Task: estimate the MACE-MPA-0 (machine-learned potential) result for MnFe5Ni6 (space group P4/mmm, No. 123).
Answer: volume per atom 11 Å³/atom

Q: What does PBE give for Ti3MoSi4 (space group Pm, No. 6)?
A: The volume per atom is 15 Å³/atom.

Q: What does PET-MAD-S 1.6 (machine-learned potential) give for Li2AgNbO4 (space group P-6m2, No. 187)?
A: The volume per atom is 13 Å³/atom.

Q: What does PET-OMAD-S (machine-learned potential) give for Sc5Ga2N7 (space group C2/m, No. 12)?
A: The volume per atom is 11 Å³/atom.

Task: estimate the PBE result for ScInGa2O6 (space group Cm, No. 8) (-1% (001) biaxial strain).
Answer: volume per atom 12 Å³/atom

Task: estimate the r2SCAN result for HgTe (space group F-43m).
Answer: volume per atom 36 Å³/atom
Experiment gives it a volume of 33.70 Å³/atom (diffraction).

Q: What does PBE give for ordered PtGe0.5Si0.5 (space group P21/m, No. 11) (+1.5% (010) biaxial strain)?
A: The volume per atom is 16 Å³/atom.

Q: What does MACE-MPA-0+D3(BJ) (machine-learned potential) give for SnPtS4 (space group C2/m, No. 12) (-1% (100) biaxial strain)?
A: The volume per atom is 21 Å³/atom.

Task: estimate the rev-vdW-DF2 result for SnHg3Se3Te (space group Pm, No. 6).
Answer: volume per atom 30 Å³/atom

Task: estimate the optB88-vdW result for fcc ruthenium.
Answer: volume per atom 14 Å³/atom
In the lab, Ru (P63/mmc) shows a volume of 13.57 Å³/atom (diffraction).

Task: estimate the SevenNet-0 (machine-learned potential) result for AgLi2N (space group P4/mmm, No. 123).
Answer: volume per atom 17 Å³/atom

Q: What does MACE-MPA-0 (machine-learned potential) give for GeSi2C2Sn (space group Imm2, No. 44) (-0.5% axial strain in the [010] direction)?
A: The volume per atom is 15 Å³/atom.

Q: What does PBEsol give for CoFe (space group R-3m, No. 166)?
A: The volume per atom is 10 Å³/atom.
When CoFe (Pm-3m) is measured, the volume is 11.66 Å³/atom (diffraction).

Task: estimate the SevenNet-0 (machine-learned potential) result for Pb3CdS4 (space group R-3m, No. 166) (+2% (0001) biaxial strain).
Answer: volume per atom 26 Å³/atom

Q: What does PBE give for PbGe4Se2Te3 (space group I4mm, No. 107)?
A: The volume per atom is 29 Å³/atom.

Task: estimate the PBE result for TiCoCuSb (space group I41/amd, No. 141).
Answer: volume per atom 16 Å³/atom

Q: What does r2SCAN+D4 give for InGa3Se2S2 (space group P3m1) (+1.5% uniaxial strain along [1-100])?
A: The volume per atom is 25 Å³/atom.

Task: estimate the r2SCAN+rVV10 result for 2H-tungsten ditelluride.
Answer: volume per atom 26 Å³/atom

Q: What does PBE give for NaInO2 (space group R-3m) (+1.6% biaxial strain in the (0001) plane)?
A: The volume per atom is 13 Å³/atom.

Q: What does PET-MAD-S 1.6 (machine-learned potential) give for Ca2PH (space group P-6m2, No. 187) (at 6 GPa)?
A: The volume per atom is 24 Å³/atom.

Task: estimate the RPBE result for vacancy-ordered double perovskite Rb2TeCl6 (space group Fm-3m).
Answer: volume per atom 37 Å³/atom
In the lab, it shows a volume of 29.77 Å³/atom (diffraction).

Q: What does rVV10 give for RuPBr (space group P-6m2) (at 1.5 GPa)?
A: The volume per atom is 21 Å³/atom.

Q: What does PBEsol give for TiOsP (space group P-62m, No. 189)?
A: The volume per atom is 14 Å³/atom.

Task: estimate the PBEsol result for Ga3Al3P4As2 (space group Pmm2, No. 25).
Answer: volume per atom 21 Å³/atom

Task: estimate the optB88-vdW result for ZnPbO2 (space group P4mm, No. 99) (-1% axial strain in the [100] direction).
Answer: volume per atom 16 Å³/atom

Q: What does PBEsol give for CsCuH2O2 (space group C2, No. 5)?
A: The volume per atom is 18 Å³/atom.

Q: What does PBEsol give for SrTiO3 (space group P63/mmc) (+2% uniaxial strain along [1-100])?
A: The volume per atom is 12 Å³/atom.
In experiments on unstrained SrTiO3 (Pm-3m), the volume is 11.85 Å³/atom (diffraction).

Q: What does LDA give for TaN (space group P-62m)?
A: The volume per atom is 11 Å³/atom.
As measured, TaN (P-62m) has a volume of 11.34 Å³/atom (diffraction).

Q: What does MEAM (force field) give for Co4Cu (space group Cm) (-3% uniaxial strain along [100])?
A: The volume per atom is 11 Å³/atom.

Q: What does SevenNet-0 (machine-learned potential) give for TiNiSi (space group P-62m, No. 189)?
A: The volume per atom is 13 Å³/atom.
As measured, TiNiSi (Pnma) has a volume of 13.19 Å³/atom (diffraction).

Task: estimate the PBE result for CuGaSTe (space group Pm, No. 6).
Answer: volume per atom 27 Å³/atom

Task: estimate the PET-OMAD-S (machine-learned potential) result for Mg6S3Te2Se (space group P31m, No. 157) (+0.5% (0001) biaxial strain).
Answer: volume per atom 26 Å³/atom